First-principles data

Within WC, VAg3 (Pm-3m) is found to have a bulk modulus of 111 GPa.

Within PBEsol, Nb₂Ir₅Al (Pmmm) is found to have a formation energy of -0.6 eV per atom.

Li₇Mn₅O₁₂ (P2/m) (-2% (100) biaxial strain) was studied in PBEsol, where its magnetic moment equals 0.5 μB per atom.

Within PBEsol, RuAl₂ (Fddd) (ε_[010] = +3.6%, uniaxial) is found to have a volume of 14 Å³ per atom.

Al₂Fe₃Ge (R-3m) was studied in r2SCAN (remark: not the ground state), where its magnetic moment equals 0.9 μB per atom.

Within HSE06, HfTa₂Ge₂ (P4/mbm) (ε_[110] = -1%, uniaxial) is found to have a density of states within about 0.2 eV of the Fermi level of 0.173 states/eV per atom.

Within mBEEF, ScPdNS (P4/mmm) is found to have a density of states within about 0.2 eV of the Fermi level of 0.249 states/eV per atom and a mean Fermi velocity of 8.775 10⁵ m/s.

In the lab, unstrained Tl3AsS3 (R3m) shows a volume of 26.41 Å³/atom (diffraction). Tl3AsS3 (R3m) (+0.8% biaxial strain in the (0001) plane) was studied in SevenNet-0 (machine-learned potential) (remark: doubtful: it relaxed to a cell whose proportions differ from the given one's by over 8%), where its volume equals 30 Å³ per atom.

Within LDA+U, monoclinic ferric niobate (P2/c) (+1% (001) biaxial strain) is found to have a largest spin moment on one atom of 4.205 μB.

Within vdW-DF2, C₇H₃F₂As (P2₁/m) is found to have a hole mass (harmonic mean over directions) of 2.709 m_e.

YCoZn₄ (F-43m) (under 2.5 GPa pressure) was studied in r2SCAN, where its hole mass (harmonic mean over directions) equals 0.207 m_e.

In2CuAu3Sn3 (P3m1) was studied in vdW-DF-C09 (remark: doubtful), where its density of states within about 0.2 eV of the Fermi level equals 0.302 states/eV per atom.

orthorhombic perovskite strontium molybdenum trioxide (Imma) (under biaxial strain of +1.6% in the (001) plane, other dimensions fixed) was studied in LDA, where its density of states within about 0.4 eV of the Fermi level equals 0.395 states/eV per atom.

Mn₄FePtNi₄ (P4mm) was studied in PBEsol, where its elastic constant C13 equals 157.2 GPa, its elastic constant C33 equals 172.9 GPa, its elastic constant C44 equals 120.8 GPa, its largest spin moment on one atom equals 3.440 μB, its Poisson's ratio (Hill average) equals 0.360 and its longitudinal speed of sound in a polycrystal equals 5.007 km/s.

Within PET-OMat-S (machine-learned potential), CuAl (P-6m2) is found to have an energy relative to the Cmcm structure of 133.0 meV/atom.

C2H12F6N6Ti (C2/m) was studied in r2SCAN0, where its computed smallest direct gap equals 5.512 eV.